* MgNiZn in No. 107: r2SCAN ε_2^inter(0.5 eV) 44, ε_2^inter(0.75 eV) 31, ε_2^inter(1 eV) 24, ε_2^inter(1.25 eV) 18, ε_2^inter(1.5 eV) 15, ε_2^inter(2 eV) 12
* BMgY in No. 63: r2SCAN stiffness coefficient c44 52.5 GPa, stiffness coefficient c55 49.1 GPa, stiffness coefficient c66 61.5 GPa
* C4NbTi3 in No. 65: r2SCAN shear modulus of elasticity 208 GPa, elastic modulus 499 GPa, lateral contraction ratio ν 0.20, density 5.66 g/cc, hydrostatic bulk modulus 276 GPa, universal elastic anisotropy index 0.01; vs measured: Ti0.75Nb0.25C (alloy, Fm-3m): Young's modulus = 497 GPa (nanoindentation)
* BaLa2Sb2 in No. 127: r²SCAN+rVV10 first-neighbor distance r(La–Sb) 3.37 Å, first-neighbor distance r(Ba–Sb) 3.43 Å
* Cd2CuF8 in No. 12: r2SCAN net magnetization 0.00 μB per atom
* Rh4Zn3Zr in No. 166: r2SCAN average partial charge on zirconium by Bader partitioning 1.72 e, average partial charge on rhodium by Bader partitioning -0.71 e, average partial charge on zinc by Bader partitioning 0.38 e
* Ba4Ca4Sr3 in No. 12: r2SCAN stiffness coefficient c46 4.6 GPa
* BaSeO3 (barium selenite) in No. 11: r2SCAN shear modulus of elasticity 26.6 GPa, elastic modulus 67.8 GPa, lateral contraction ratio ν 0.28, density 5.02 g/cc, hydrostatic bulk modulus 48.3 GPa, universal elastic anisotropy index 0.64